S2Sn in #137 by r2SCAN+D3(BJ) → calculated min. direct gap 1.474 eV [lab value: S2Sn (CdI2 type, P-3m1): smallest direct gap 2.88 eV (single crystal, forbidden direct transitions, optical absorption)]
N4Nb2TiZr in #12, uniaxial strain ε = -1% along [100] by PBE → distance from titanium to the furthest atom in its first coordination sphere 2.228 Å, ⟨ε⊥⟩ 0.312 %
BiK2NbS6 in #83, pressurized to 6 GPa by PBEsol (remark: doubtful) → average DOS within approximately ±0.2 eV of the Fermi level 0.125 states/eV per atom
anatase HfO2 in #141 by LDA → cell volume per atom 13.5 Å3/atom [lab value: HfO2 (P21/c): volume 11.53 Å³/atom (diffraction)]
Bi8Te9 in #166, biaxial ε∥ = +2.25%, (0001) plane by PBE+D3(BJ) → lattice strain perpendicular to the (0001) planes -2.523 %
NbSSe in #187 by optB86b-vdW (remark: doubtful: it includes the strain energy of another functional's geometry) → heat of formation -1.01 eV per atom
Sr2HfZrO6 in P4/mmm by MACE-MPA-0 (machine-learned potential) → VRH shear modulus G 93.39 GPa, Hill Young's modulus EH 234.5 GPa, c11 324.2 GPa, c12 77.34 GPa, c13 77.39 GPa, c33 324.3 GPa
HNNi2 in #115 by PBEsol (remark: doubtful) → average DOS within approximately ±0.2 eV of the Fermi level 0.237 states/eV per atom
CoMnO4V in #12 by PBE+U → largest local spin magnetic moment μ_spin 4.630 μ_B
GaN5Sc4 in #71 by PBEsol (remark: doubtful) → εs 69.3
CsTlMnO2 in C2/m by r2SCAN → magnetization M 0.00 μB/atom
HfO8Zr3 in #25 by r2SCAN → a 3.593 Å, b-axis length 7.184 Å, lattice parameter c 5.212 Å, theoretical density 7.160 g/cc, mean nearest-neighbour distance 2.068 Å, smallest first-neighbour distance of oxygen 2.058 Å
MnZn4 in #229, uniaxial strain ε = -1% along [001] by PET-OMat-S (machine-learned potential) (remark: not the ground state) → cell volume per atom 19.1 Å3/atom
Al3InO6 in #155, biaxial ε∥ = -1%, (0001) plane by PBEsol → a 4.910 Å, lattice parameter c 26.96 Å, theoretical density 5.165 g/cc, mean nearest-neighbour distance 1.883 Å, smallest first-neighbour distance of indium 2.069 Å, distance from indium to the furthest atom in its first coordination sphere 2.228 Å
Na2La2Zr3O10 in I4/mmm, on the lattice of Na2La2Ti3O10 by r2SCAN+D3(BJ) → calculated min. direct gap 3.712 eV
Hf2N5Nb3 in #166 by PBEsol → average DOS within approximately ±0.2 eV of the Fermi level 0.399 states/eV per atom